First-principles data

LaCaAuAg (F-43m) / DFT-HSE06 / calculated bandgap 0.00 eV
CoGa2Al6 (P-62m) / DFT (LDA) / DOS near EF (about ±0.2 eV) 0.259 states/eV per atom
Ga2NP (R3m), [1-100] axis strained uniaxially by -2% / DFT-PBEsol / c 17.54 angstrom / density 4.970 g cm⁻³ / average nearest-neighbor distance ⟨dNN⟩ 2.054 angstrom / shortest bond length from P to its first coordination sphere 2.247 angstrom / distance from P to its farthest first-shell neighbor 2.346 angstrom / average Poisson strain 0.555 %
MgZn2Cd2Te5 (P1) / DFT-r2SCAN / average electron effective mass 0.13 mₑ
Mg6NiPtPd4 (I4/mmm) / DFT-r2SCAN / average volume per atom 15.3 Å3/atom
ScBiAs2O8 (Pnc2) / DFT-r2SCAN / E_f -1.88 eV/atom
ordered Nb0.4Ta0.6 (C2/m) / PET-OMat-S (machine-learned potential) / bulk modulus B 178 GPa
copper metaborate (C2/c) / DFT-HSE06 (remark: not the ground state) / lowest zone-center optical phonon frequency (negative if imaginary) 139.1 1/cm
GaAl2SbAs2 (Imm2) / PET-OMAD-S (machine-learned potential) (remark: without LO-TO splitting) / top zone-centre optical mode 343 1/cm
Cu2InGaTe4 (I-42m) / r²SCAN+D3(BJ)-ATM / hole conductivity effective mass (directional harmonic mean) 0.128 mₑ
lithium peroxide (C2/m), [010] axis strained uniaxially by -3.6% / PET-OMat-S+D3(BJ) (machine-learned potential) / average volume per atom 8.6 Å3/atom [observed: unstrained LiO (P63/mmc): volume = 8.47 Å³/atom (diffraction)]
CuBi2F8 (C2/m) / DFT-r2SCAN / average volume per atom 14.2 Å3/atom
TaGa (Cmcm) / DFT-r2SCAN (remark: without LO-TO splitting) / top zone-centre optical mode 302 1/cm
ordered MgSe0.2Te0.8 (I-4m2) / DFT-r2SCAN / hole conductivity effective mass (directional harmonic mean) 0.538 mₑ
Zn3ScS4 (Cmmm), on the lattice of Mg3ScS4 / DFT-PBEsol / room-temperature resistivity 44.0 micro-ohm cm
MAX-phase niobium gallium carbide / r²SCAN+rVV10 / average volume per atom 14.3 Å3/atom
Rb2LiBi (Cmcm) / MACE-MPA-0 (machine-learned potential) / E_f -0.39 eV/atom
NiWF6 (R-3) / SevenNet-l3i5 (machine-learned potential) (remark: without LO-TO splitting) / top zone-centre optical mode 627 1/cm
YNi2Ga4 (I4/mmm) / HISS / calculated bandgap 0.00 eV
AuCuAl (Ama2) / EAM (force field) (remark: without LO-TO splitting) / top zone-centre optical mode 258 1/cm
CaMgAl4 (F-43m) / PET-OMAD-S (machine-learned potential) / G_Hill 20.94 GPa / VRH Young's modulus 55.84 GPa / elastic stiffness constant C11 85.31 GPa / elastic stiffness constant C12 41.15 GPa / elastic stiffness constant C44 20.21 GPa / ν (Hill average) 0.333
Cd2HgZnS4 (P3m1) / AM05 / average electron effective mass 0.11 mₑ
Ca2AlGaSb2O10 (C2) / DFT-r2SCAN / average volume per atom 12.6 Å3/atom
SrZnAsH (P3m1) / revTPSS / calculated bandgap 1.24 eV